brannerite-type ZnV2O6 [C2/m]
functional: DFT (r2SCAN)
mean atomic volume: 11.1 Å³ per atom
measured: ZnV2O6 (C2): volume 11.07 Å³/atom (diffraction)

ReAlGe [I4mm, tetragonal]
functional: r2SCANh
mean atomic volume: 14.1 Å³ per atom

SmInS3 [Pnma]
functional: hybrid DFT (HSE06)
mean atomic volume: 20.9 Å³ per atom

KPd2 [Fd-3m, cubic]
functional: DFT (r2SCAN)
mean atomic volume: 19.9 Å³ per atom

La2GaN3 [C2/c, monoclinic]
functional: hybrid DFT (HSE06)
mean atomic volume: 15.5 Å³ per atom

ScSbS3 [P2_1/m, monoclinic]
functional: DFT (r2SCAN)
mean atomic volume: 24.1 Å³ per atom

Ca3LaMn2O8 [Amm2]
functional: DFT (r2SCAN)
mean atomic volume: 12.2 Å³ per atom

ZnBeSe2 [P-4m2, tetragonal]
functional: r2SCAN+rVV10
mean atomic volume: 19.7 Å³ per atom

LaAgCdAs2 [P3m1, trigonal]
functional: r2SCAN+rVV10
mean atomic volume: 23.9 Å³ per atom

YWN2 [C2/m, monoclinic]
functional: DFT (r2SCAN)
mean atomic volume: 11.8 Å³ per atom

CaNdNi4P4 [P4/mmm, tetragonal]
functional: DFT (r2SCAN)
mean atomic volume: 14.4 Å³ per atom

CaCuGe3 [Cmmm]
functional: DFT (r2SCAN)
mean atomic volume: 19.2 Å³ per atom

Y16TiMo15O48 [P-1, triclinic]
functional: DFT (r2SCAN)
mean atomic volume: 12.1 Å³ per atom

CsSbS2 [P21/c]
functional: DFT (r2SCAN)
mean atomic volume: 33.7 Å³ per atom
measured: volume 32.64 Å³/atom (diffraction)

Ca3Sn2O7 [Cmc21]
functional: DFT (r2SCAN)
mean atomic volume: 13.0 Å³ per atom

Nd6Pd13Zn4 [Im-3m]
functional: DFT (r2SCAN)
mean atomic volume: 19.3 Å³ per atom

CdZn3O4 [P3m1, trigonal]
functional: DFT (r2SCAN)
mean atomic volume: 12.8 Å³ per atom

rock-salt SrTe [Fm-3m]
functional: r2SCAN+rVV10
mean atomic volume: 37.1 Å³ per atom

InPO4 [Pnma]
functional: hybrid DFT (HSE06)
mean atomic volume: 12.5 Å³ per atom
measured: InPO4 (Cmcm): volume 11.75 Å³/atom (diffraction)

Sc3MgIn4 [P4/mmm, tetragonal]
functional: DFT (r2SCAN)
mean atomic volume: 22.1 Å³ per atom

orthorhombic perovskite SrHfO3 [Pnma, orthorhombic]
functional: hybrid DFT (HSE06)
mean atomic volume: 13.7 Å³ per atom

DyS [Fm-3m]
functional: DFT (r2SCAN)
mean atomic volume: 20.8 Å³ per atom

Cu2ZnGeTe2S2 [Pmn2_1, orthorhombic]
functional: DFT (r2SCAN)
mean atomic volume: 22.6 Å³ per atom

ZrNbCo4 [F-43m, cubic]
functional: DFT (r2SCAN)
mean atomic volume: 13.4 Å³ per atom